intermetallic Sr3Ca3Au2Hg2 (Amm2, No. 38), -1% equibiaxial strain in (001) by GGA-PBEsol -> mean atomic volume 30.0 Å³/atom
SiGe (Pm) by GGA-PBE -> minimum first-shell coordination distance d_min of Si 2.388 angstrom, maximum distance from Si to its first-shell neighbors 2.452 angstrom
calcium selenide CaSe2 (I4/mmm, No. 139) by PBEsol+D3 (remark: without LO-TO splitting) -> highest-frequency Γ mode without LO–TO splitting 226 cm-1
manganese niobium sulfide MnNbS4 (Amm2, No. 38), +0.8% equibiaxial strain in (100) by rev-vdW-DF2 -> density of states within about 0.4 eV of the Fermi energy 0.492 states/eV per atom, highest spin moment of any atom 2.419 μB, mean in-plane normal stress in the tension-positive convention 1.383 GPa
MoReSe4 (P-6m2) by revPBE -> density of states within about 0.2 eV of the Fermi energy 0.558 states/eV per atom, DOS spin polarization near EF 17.14 %, highest spin moment of any atom 0.374 μB
zinc bismuth lead oxide ZnBi2PbO6 (R3, No. 146) by MACE-MPA-0 (machine-learned potential) -> softest optical mode frequency at q = 0 (negative if unstable) 76.96 cm-1
cesium rubidium chloride CsRbCl2 (R-3m, No. 166) by PBE+D3 -> elastic stiffness constant C33 17.52 GPa, elastic stiffness constant C44 9.20 GPa, νH 0.273, longitudinal acoustic velocity (polycrystalline average) 2.658 km/s, vt (polycrystal) 1.486 km/s, Debye temperature ΘD from the average sound velocity 141.7 K
In3NSb2 (P3m1, No. 156) by r²SCAN -> density of states within about 0.2 eV of the Fermi energy 0.204 states/eV per atom
intermetallic Fe6CuSn4 (R-3m, No. 166) by PET-OMat-S (machine-learned potential) -> mean atomic volume 15.8 Å³/atom
sodium nitrite (Imm2, No. 44), -1.6% strain applied along the [001] axis by MACE-MPA-0+D3(BJ) (machine-learned potential) -> energy relative to the unstrained structure 0.783 meV/atom, uniaxial stress (+ tensile, − compressive) -1.211 GPa
titanium tantalum niobium carbide TiTaNbC3 (P3m1, No. 156) by WC -> density of states within about 0.4 eV of the Fermi energy 0.319 states/eV per atom
yttrium orthoniobate (P-4m2, No. 115) by GW (G₀W₀@PBEsol) -> calculated Eg (direct) 3.291 eV [experiment: YNbO4 (monoclinic fergusonite, C2/c): band gap = 4.55 eV (powder, UV-vis diffuse reflectance)]
indium gallium nitride InGaN2 (P3m1, No. 156), -1.5% strain applied along the [1-100] axis by GFN1-xTB (tight binding) (remark: without LO-TO splitting) -> highest-frequency Γ mode without LO–TO splitting 468 cm-1
InGaNSb (P3m1, No. 156) by revTPSS (remark: doubtful: it includes the strain energy of another functional's geometry) -> ΔEf 0.16 eV atom⁻¹
intermetallic NaMg4LaBi4 (P2/m, No. 10) by PBEsol+D3(BJ) -> hole effective mass mh* harmonically averaged over directions 0.167 m_0
InGaPSb (R3m) by optB88-vdW -> elastic stiffness constant C44 24.66 GPa, νH 0.265, empirically predicted hardness HV 4.317 GPa, longitudinal acoustic velocity (polycrystalline average) 4.265 km/s, vt (polycrystal) 2.414 km/s, Debye temperature ΘD from the average sound velocity 261.5 K